Simulation summary

formula  space group  system  theory  remark  volume [Å³ per atom]  observed
tetragonal AgGaS2  -  -  MACE-MPA-0 (machine-learned potential)  -  22.2  volume 21.15 Å³/atom (diffraction)
HfZr2TiSe8  P-42m  -  PBEsol  -  22.6  -
Cu3In4  I4/mmm  +3% biaxial strain in the (100) plane  r2SCAN  -  19.8  -
zinc-blende Si0.5Ge0.5  -  -  PBE  -  22.0  -
Ga3As2Sb  P2/m  -  PBEsol  -  20.2  -
ordered Sn0.125Ge0.125Si0.75  P-42m  -  PBE  -  22.5  -
ordered Zr0.8Ti0.2N  C2/m  -  PET-OMat-S (machine-learned potential)  -  11.7  -
WTi3O8  C2/m  -1% biaxial strain in the (001) plane  PBEsol  doubtful  10.5  -
cubic RbGeI3  -  at 0.5 GPa  r2SCAN  -  40.8  RbGeI3 (Pm-3m) at ambient pressure: volume 43.07 Å³/atom (diffraction)
ordered Sn0.4Si0.6  Cm  +1% biaxial strain in the (001) plane  PBEsol  -  25.5  -
wurtzite BeTe  P6_3mc  -2.25% biaxial strain in the (0001) plane  GFN1-xTB (tight binding)  -  20.6  -
YGaAl2N4  C2/m  -  LDA  -  10.0  -
ordered PtGe0.125Si0.875  Cm  -  SevenNet-0 (machine-learned potential)  -  15.7  -
FePd  Pm-3m  -  PBEsol  not the ground state  13.5  -
Ti4CN3  Pm-3m  -  PET-MAD-S 1.6 (machine-learned potential)  -  9.7  -
ordered CuIn0.5Ga0.5O2  Pmma  -  PBE  -  12.9  -